Computed values

When AcNa2SbTe4 (P2/m, no. 10) is calculated with r2SCAN meta-GGA, the lattice parameter along the a axis is 7.978 Å, the cell length b is 4.605 Å and the cell length c is 7.995 Å.
We ran optB88-vdW on a (010) film of ScTiGe4 (about 9 Å thick (on the ordered crystal's own axes)) and found that its average DOS within approximately ±0.2 eV of the Fermi level is 0.668 states/eV per atom.
When a substitutional hafnium impurity at the lead site (site 1 of 2) in Pb3O4 (lead tetroxide) (Pbam, no. 55) (1/12 substitution) is calculated with GGA-PBEsol, the substitution energy E_sub is -7.12 eV.
When GaVO3 (P63/mmc, no. 194) is calculated with mTASK, the largest on-site spin moment is 2.023 μ_B.
When Ni2Ru5 (R-3m, no. 166) is calculated with r2SCAN meta-GGA, the volume per atom is 12.8 A^3/atom.
We ran HSE06 hybrid DFT on the (11-20) surface plane of Ni2Y2Te (P-6m2, no. 187) (8.0 Å thick layer) (remark: doubtful: it includes the strain energy of another functional's geometry) and found that its γ_surf is 1.06 J/m2.
When the (100) surface plane of NiAg2Sr2O2Se2 (I4/mmm, no. 139) (5.9 Å thick layer) is calculated with HSE06 hybrid DFT (remark: doubtful), the theoretical energy band gap is 0.43 eV.
When a neutral vacancy on the chromium sublattice (next to 4 Cr and 4 Fe) in AlFeCr2 (F-43m, no. 216) (simulation box of 32 atoms) is calculated with v2-sregTM (remark: doubtful), the average DOS within approximately ±0.4 eV of the Fermi level is 0.754 states/eV per atom, the spin polarization near EF is -75.40 %, the total magnetic moment per cell is 13.97 μ_B and the largest on-site spin moment is 2.139 μ_B.
When the (110) surface plane of ZnPt3V2 (P4/mmm, no. 123) (3.8 Å thick layer) is calculated with BLYP, the average DOS within approximately ±0.2 eV of the Fermi level is 1.179 states/eV per atom.
We ran MACE-MPA-0 (machine-learned potential) on Y6Sb5Se (C2/m, no. 12) and found that its GH is 36.74 GPa, its VRH-averaged elastic modulus E is 91.27 GPa, its ν_VRH is 0.242, its aggregate compressional wave velocity VP is 4.317 km/s, its polycrystalline transverse sound velocity is 2.519 km/s and its ΘD (elastic) is 270.2 K.
We ran PET-MAD-S 1.6+D3(BJ) (machine-learned potential) on 4H-germanium carbide (P63mc, no. 186) and found that its volume per atom is 11.8 A^3/atom.
When a substitutional iridium impurity at the tantalum site in TaSi2 (tantalum disilicide) (P3212, no. 153) (1/9 substitution) is calculated with GGA-PBEsol, the substitution energy E_sub is 1.31 eV.
When MoWZrS6 (Cm, no. 8) is calculated with r2SCAN+rVV10, the volume per atom is 19.4 A^3/atom.
We ran GGA-PBEsol on the (001) surface plane of Cu4Y (I4/mmm, no. 139) (4.4 Å thick layer) (remark: doubtful) and found that its average DOS within approximately ±0.2 eV of the Fermi level is 0.578 states/eV per atom.
When Ti2ZrScP2 (I4mm, no. 107) is calculated with DFT-LDA, the average DOS within approximately ±0.2 eV of the Fermi level is 0.737 states/eV per atom.
We ran HSE06+D3 on SrO4Cl2 (Ccce, no. 68) and found that its volume per atom is 16.5 A^3/atom. Experiment gives it a volume of 16.28 Å³/atom (293 K, diffraction).
We ran AM05 on the (010) surface of Sr5CaZn6 (Cmmm) (8.0 Å film) and found that its γ_surf is 0.83 J/m2.
When the (110) surface plane of Al2CuRu (Fm-3m, no. 225) (10.5 Å thick layer) is calculated with r2SCAN+SOC (remark: doubtful: it includes the strain energy of another functional's geometry), the γ_surf is 1.55 J/m2.
When a substitutional zinc impurity at the palladium site (next to 2 Cu, 3 In and 7 Pd) in InCuPd4 (C2/m, no. 12) (1/24 substitution) is calculated with GGA-PBEsol, the substitution energy E_sub is -0.44 eV.
When Zn7Pd (Fm-3m, no. 225) is calculated with vdW-DF2, the average DOS within approximately ±0.4 eV of the Fermi level is 0.286 states/eV per atom.
We ran GGA-PBEsol on the (11-20) surface plane of VTiN (P3m1, no. 156) (5.8 Å thick layer) and found that its average DOS within approximately ±0.2 eV of the Fermi level is 0.833 states/eV per atom, its spin polarization near EF is 7.48 % and its largest on-site spin moment is 0.518 μ_B.
When the (101) surface plane of Al2NbTa2 (P4/mbm, no. 127) (12.4 Å thick layer) is calculated with GGA-PBEsol, the work function Φ is 3.98 eV.
We ran r2SCAN meta-GGA on the (100) surface plane of AlCu2BSe4 (I-4, no. 82) (8.1 Å thick layer) (remark: doubtful: the cells may differ in a second way, such as a distortion that only some of them made, so their differences needn't come from the stated change) and found that its CBM depth below vacuum is 4.25 eV.
We ran r2SCAN meta-GGA on a (110) film of MgYAuAg (about 7 Å thick, with In for the outermost Ag) and found that its average DOS within approximately ±0.2 eV of the Fermi level is 0.604 states/eV per atom.
When the (100) surface plane of Sn2Pd13 (P-1, no. 2) (9.0 Å thick layer) is calculated with r2SCAN meta-GGA, the work function Φ is 4.74 eV.
We ran HISS+SOC on neutral sulfur on the selenium site (next to 1 Pt and 2 Sn) in a sheet of PtSnS2Se2 (simulation box of 36 atoms) (remark: doubtful) and found that its IP is 6.43 eV.
We ran HSE12 on alpha-copper(I) tetrabromoaluminate (P-42c, no. 112) and found that its theoretical smallest direct gap is 4.554 eV. In experiments on it, the optical gap is 4.39 eV (powder, diffuse reflectance onset).
When Sn5InO3F3Br3 (P1, no. 1) (distant dopant pair) is calculated with HSE06 hybrid DFT (remark: doubtful: it includes the strain energy of another functional's geometry), the binding energy Eb of the defect pair (negative for attraction) is -0.761 eV.
We ran r2SCAN+D3(BJ)-ATM on a substitutional phosphorus impurity at the tellurium site (site 1 of 3) in Pt2TiSe3Te3 (P3m1, no. 156) (1/12 substitution) and found that its substitution energy E_sub is 0.57 eV.
When a substitutional tin impurity at the indium site in InAuMg (F-43m, no. 216) (1/16 substitution) is calculated with r2SCAN meta-GGA, the lattice parameter along the a axis is 6.454 Å, the average distance from the impurity site to the 4 nearest atoms is 2.785 Å and the volume change per atom is -0.041 %.
When a substitutional arsenic impurity at the silicon site in CoZrSi (P4/nmm, no. 129) (1/8 substitution) is calculated with SG4, the average DOS within approximately ±0.4 eV of the Fermi level is 0.711 states/eV per atom.
When Heusler InAu2Zr (Fm-3m, no. 225) is calculated with r2SCAN-L, the average DOS within approximately ±0.4 eV of the Fermi level is 0.372 states/eV per atom.